Computed values

Crystal & Symmetry & Case & Method & Result & lab value \\
\hline
Ni$_3$Au$_6$Sn$_2$Bi & P3m1 & - & PBEsol & E$_{form}$ 0.0 eV atom⁻¹ & - \\
bismuthinite (Bi$_2$S$_3$) & Pnma & at 4 GPa & B3PW91 & calculated direct gap E$_g$,dir 2.206 eV & Bi2S3 (Pnma): smallest direct gap = 1.7 eV (electrodeposited film) \\
Na$_2$Fe$_2$OSe$_2$ & I4/mmm & spins parallel & GAM & D(E) averaged from about 0.4 eV below to about 0.4 eV above E$_F$ 0.398 states/eV per atom; spin polarisation of the electronic states near the Fermi level -95.31 %; largest single-site spin moment (m$_{max}$) 3.444 Bohr magnetons & Na2Fe2OSe2 (I4/mmm): ordered moment = 3 μB (powder, for Fe, 57Fe Mössbauer hyperfine field extrapolated to 0 K) \\
As$_2$Te$_5$ & C2/m & -1% biaxial strain in the (100) plane & rev-vdW-DF2 & cell volume per atom 30 Å^3/atom & - \\
Tl$_6$AlGaPtO$_8$ & F$\bar{4}$3m & - & B3PW91 & calculated direct gap E$_g$,dir 2.024 eV & - \\
Hf$_2$TiRu & P4/mmm & +1.5% biaxial strain in the (001) plane, other dimensions held & MACE-MPA-0 (machine-learned potential) & E(ε) − E(0) 7.892 meV per atom; direction-averaged in-plane stress σ$_{ip}$ (positive for tension) 4.434 GPa & - \\
KBiSSe & Cm & - & PBEsol & relative energy vs. the R3m ordering with 33% heteroatomic pairs 4.491 meV per atom & - \\
Ni$_{12}$AlAs$_3$ & P4/mmm & - & SevenNet-0 (machine-learned potential) & cell volume per atom 11 Å^3/atom & - \\
auricupride (Cu$_3$Au) & - & - & r2SCAN & E$_{form}$ 0.0 eV atom⁻¹ & formation enthalpy = -29 kJ/mol (320 K) \\
MgTi3Ru4 & R-3m & - & PBEsol & D(E) averaged from about 0.2 eV below to about 0.2 eV above E$_F$ 0.664 states/eV per atom & - \\
Cd2SeTe & P3m1 & - & HSE06 & bulk modulus B$_0$ 44 GPa & - \\
Na$_4$Si$_3$Ge & Pmm2 & +1% biaxial strain in the (010) plane & r2SCAN & longest center-to-vertex distance in the Na coordination polyhedron 3.861 Å; lattice strain perpendicular to the (010) planes -0.372 % & - \\